First-principles data

At the GGA-PBEsol level, Co2 Cu1 Zr2 (C2/c, #15) shows an E_f of -0.27 eV/atom.

At the GGA-PBEsol level, VAu2 (Immm) (remark: not the ground state) shows an atomic volume of 15.9 A^3/atom. When VAu2 (Cmcm) is measured, the volume is 15.93 Å³/atom (diffraction).

According to r²SCAN, Br2 Cl4 K2 Te1 (I4/mmm, #139) has an E_f of -1.38 eV/atom.

At the r²SCAN level, Cd2 S4 Te1 Zn3 (R3m, #160) (on the lattice of Mg2Zn3S4Te) shows a median of the energy distribution of optical transitions of 5.822 eV.

At the GGA-PBEsol level, Pd3 Si4 Y2 Zn1 (P-4m2, #115) shows a lowest Γ-point phonon frequency excluding acoustic modes (imaginary reported as negative) of 78.28 cm⁻¹.

According to GFN1-xTB (tight binding), a two-dimensional structure of Mo1 S3 Se1 W1 has a lowest Γ-point phonon frequency excluding acoustic modes (imaginary reported as negative) of 104.4 cm⁻¹.

At the r2SCAN+rVV10 level, Li2ReCl6 (P-31m) (on the lattice of Li2ReBr6) shows a mean nearest-neighbour (NN) spacing of 2.438 angstrom and a mean Cl-site bond distance (CN = 3) of 2.556 angstrom.

At the GW (G0W0@r2SCAN) level, Cd1 Pb3 Se4 (R-3m, #166) shows a calculated energy band gap of 0.83 eV.